{"compound": "Sc4C2SSe", "space_group": "P-6m2", "method": "MACE-MPA-0 (machine-learned potential)", "energy of formation [eV per atom]": -1.28}
{"compound": "CoIr2V", "space_group": "#123", "system": "neutral iridium on the vanadium site (Ir_V), 32-atom cell, from the pure elements", "method": "DFT-PBEsol", "defect formation energy [eV]": 2.38}
{"compound": "B-type yttrium sesquioxide(0 0 1) surface", "system": "14.0 Å film", "method": "r²SCAN+rVV10", "calculated band gap [eV]": 1.20, "experiment": "bulk Y2O3 (Ia-3): band gap = 5.6 eV (approximate)"}
{"compound": "magnesium monosulfide", "space_group": "#136", "method": "DFT-r2SCAN", "volume [Å³ per atom]": 23.5, "experiment": "MgS (Fm-3m): volume = 17.61 Å³/atom (diffraction)"}
{"compound": "Ti2Se3", "space_group": "P21/m", "method": "DFT-PBEsol", "lowest optical phonon at the zone centre (negative if imaginary) [cm⁻¹]": 98.87}
{"compound": "Fe2IrRh6", "space_group": "C2/m", "method": "MACE-MPA-0 (machine-learned potential)", "bulk modulus [GPa]": 242}
{"compound": "AlInAsSb(11-20) surface", "space_group": "#156", "system": "10.8 Å film", "method": "SCAN", "electron affinity [eV]": 3.93}
{"compound": "Pt2TaS3Se3", "space_group": "#8", "system": "2D form, 2 layers", "method": "r²SCAN+D3(BJ)", "calculated band gap [eV]": 0.00}
{"compound": "FeCo2PtNi4", "space_group": "P4mm", "system": "neutral Ni vacancy (next to 4 Co, 4 Ni and 4 Pt), 32-atom cell", "method": "PBEsol+DMFT", "largest lasting moment of a d shell in the paramagnet [μB]": 2.461, "largest instantaneous moment of a d shell [μB]": 2.716}
{"compound": "Ge8SSe7", "space_group": "Pm", "method": "DFT (LDA)", "remark": "doubtful: it relaxed to a cell whose proportions differ from the given one's by over 8%", "energy of formation [eV per atom]": -0.24}
{"compound": "PbSn4Te5", "space_group": "C2/m", "method": "DFT-HSE06", "calculated widest gap near the Fermi level [eV]": 0.410, "calculated gap between filled and empty levels [eV]": 0.410}
{"compound": "AuInBi", "space_group": "P3m1", "system": "(11-20) surface, 4.7 Å film", "method": "DFT-HSE06", "work function [eV]": 3.97}
{"compound": "Pt2MnTa", "space_group": "#139", "method": "HSE03", "net moment [μB per atom]": 0.83}
{"compound": "Sn3Si3CGe5", "space_group": "#8", "system": "neutral tin vacancy defect (VSn) (next to 1 C), 36-atom cell", "method": "r²SCAN+D3(BJ)-ATM", "density of states within about 0.4 eV of the Fermi level [states/eV per atom]": 0.185}
{"compound": "CdSnSeTe", "space_group": "R3m", "system": "sheet, 4 layers", "method": "r²SCAN+D3(BJ)", "cleavage energy [J/m²]": 0.33}
{"compound": "HfSi2O6", "space_group": "#15", "system": "substitutional tin on the silicon site (SnSi), 25% Sn", "method": "LAK", "calculated widest gap near the Fermi level [eV]": 4.786, "calculated gap between filled and empty levels [eV]": 4.786}
{"compound": "magnesium monoxide", "method": "DFT-HSE06", "calculated widest gap near the Fermi level [eV]": 6.559, "calculated gap between filled and empty levels [eV]": 6.559, "experiment": "band gap = 7.8 eV (rock-salt, approximate)"}
{"compound": "VSiSb(1 0 0) surface", "space_group": "#129", "system": "5.3 Å film", "method": "DFT (LDA)", "net moment [μB per atom]": 0.37}
{"compound": "neodymium tribromide", "space_group": "#63", "method": "HSE03", "largest spin moment on one atom [μB]": 2.846}
{"compound": "MoSeTe", "space_group": "#58", "method": "HSEsol", "calculated smallest direct gap [eV]": 1.349}
{"compound": "CuLaO3", "space_group": "#40", "method": "LC-ωPBE", "calculated widest gap near the Fermi level [eV]": 7.601, "calculated gap between filled and empty levels [eV]": 7.601}
{"compound": "NiTa(0 0 1) surface", "space_group": "#129", "system": "17.3 Å film", "method": "WC", "remark": "doubtful: it includes the strain energy of another functional's geometry", "surface energy [J/m²]": 3.79}
{"compound": "CsGeO6I", "space_group": "P312", "method": "DFT-HSE06", "calculated widest gap near the Fermi level [eV]": 4.539, "calculated gap between filled and empty levels [eV]": 4.539}
{"compound": "HgScRbBr6", "space_group": "#149", "method": "DFT-HSE06", "lattice constant a [Å]": 7.147, "lattice constant c [Å]": 7.650, "density [g/cm³]": 3.977, "mean distance to the nearest neighbour [Å]": 2.774, "shortest distance between two atoms [Å]": 2.663}